Simulation summary

[LDA] Zr5FeZn4 (P4/mmm): average volume per atom = 17 A^3/atom
[GGA-PBEsol] Sr3Mn2O5 (Cmmm): mean density of states in a window of roughly ±0.2 eV centred on E_F = 0.179 states/eV per atom, spin polarisation near the Fermi level = -21.86 %, highest spin magnetic moment among all atomic sites = 3.129 Bohr magnetons
[vdW-DF-C09] Ba1 Ga5 Ir2 (Immm, #71): mean density of states in a window of roughly ±0.2 eV centred on E_F = 0.417 states/eV per atom
[HSE06+D3] In1 S2 Sb3 Te4 (Pm, #6), +1% (001) biaxial strain: cell parameter a = 7.271 angstrom, length of lattice vector b = 4.163 angstrom, lattice parameter c = 10.31 angstrom, density = 5.742 g/cc, ⟨d_NN⟩ = 2.736 angstrom, smallest first-neighbour distance of indium = 2.514 angstrom
[r2SCAN+rVV10] cubic Laves phase ScNi₂, under uniaxial strain of -1% in the [001] direction: average volume per atom = 13 A^3/atom; vs experimental value: unstrained ScNi2 (Fd-3m): volume = 13.72 Å³/atom (diffraction)
[GGA-PBEsol] η-AuSn₄ (Ccce, #68), +1% (001) biaxial strain: mean density of states in a window of roughly ±0.2 eV centred on E_F = 0.452 states/eV per atom, strain energy = 1.534 meV per atom, mean biaxial stress (tension positive) = 0.906 GPa
[WC] Ni2 Sb2 Zr1 (I4/mmm, #139): formation enthalpy = -0.2 eV atom⁻¹
[r²SCAN] Lu1 O8 Sc1 Ta2 (P2, #3), +1.5% (100) biaxial strain: d_max from Sc to its first coordination shell = 2.207 angstrom, out-of-plane strain normal to (100) = -1.546 %